- ordered In₀.₅Al₀.₅P₀.₅As₀.₅ in P3m1, +3% [11̄00]/[0001] shear strain: DFT-r2SCAN static dielectric constant 11.3
- ordered Sc₀.₅In₀.₅N in Pmmn, uniaxial strain ε = -2% along [001]: DFT-r2SCAN volume 12.0 Å³ per atom
- Br₂H₄O₂Zn in C2/m: DFT-PBEsol (remark: without LO-TO splitting) highest zone-center phonon frequency 3399 cm⁻¹
- chalcopyrite copper indium telluride, -0.5% (110) biaxial strain: revM06 computed smallest direct gap 2.512 eV [observed: unstrained CuInTe2 (I-42d): band gap 1.0 eV]
- Ce2PdZnO6 in R-3: DFT-r2SCAN computed band gap 0.27 eV
- Cu₅F₈In in I4̄: HISS (remark: doubtful) computed band gap 2.55 eV
- TaTiW6 in Cmmm: r2SCAN+SOC volume 16.0 Å³ per atom
- C₄MgN₄PbS₄ in I4̄: r2SCAN+rVV10+SOC (remark: doubtful) hole mass (harmonic mean over directions) 1.511 m_e
- W5Ti3 in Pm: EAM (force field) shear modulus (Hill average) 91.46 GPa, Young's modulus (Hill average) 239.0 GPa, Poisson's ratio (Hill average) 0.307, longitudinal speed of sound in a polycrystal 5.039 km/s, transverse speed of sound in a polycrystal 2.660 km/s, elastic Debye temperature 343.9 K
- ScIn3O4Cl2Br2 in Fmm2: SCAN+rVV10 (remark: doubtful: it includes the strain energy of another functional's geometry) formation energy -2.03 eV per atom
- Au₂Pt₃Rh₃Zn₄ in I4/mmm, uniaxial strain ε = -2.4% along [001]: DFT-PBEsol (remark: without LO-TO splitting) highest zone-center phonon frequency 245 cm⁻¹
- Pt₃Se₄Te₂ in P3̄m1: rVV10 formation energy -0.33 eV per atom
- Ga₅Zr₃ in Pmmm: DFT-HSE06 lowest optical phonon at the zone centre (negative if imaginary) 92.76 cm⁻¹
- alpha-Zr in P63/mmc: DFT-PBEsol density of states within about 0.2 eV of the Fermi level 1.113 states/eV per atom, mean Fermi velocity 2.874 10⁵ m/s, Drude plasma energy (mean over directions) 4.149 eV, Drude plasma energy (in the basal plane) 3.968 eV, Drude plasma energy (along c) 4.490 eV, resistivity times mean free path, ρλ (mean over directions) 12.54 10⁻¹⁶ Ω m²
- MnRh2Al3 in P4/mmm, +1.5% biaxial strain in the (001) plane: HISS volume 13.9 Å³ per atom
- MoRu3Al2 in Cmmm: DFT-PBEsol lowest optical phonon at the zone centre (negative if imaginary) 122.2 cm⁻¹, electron-phonon coupling constant λ 0.329, electrons' mean free path at 300 K 10.14 nm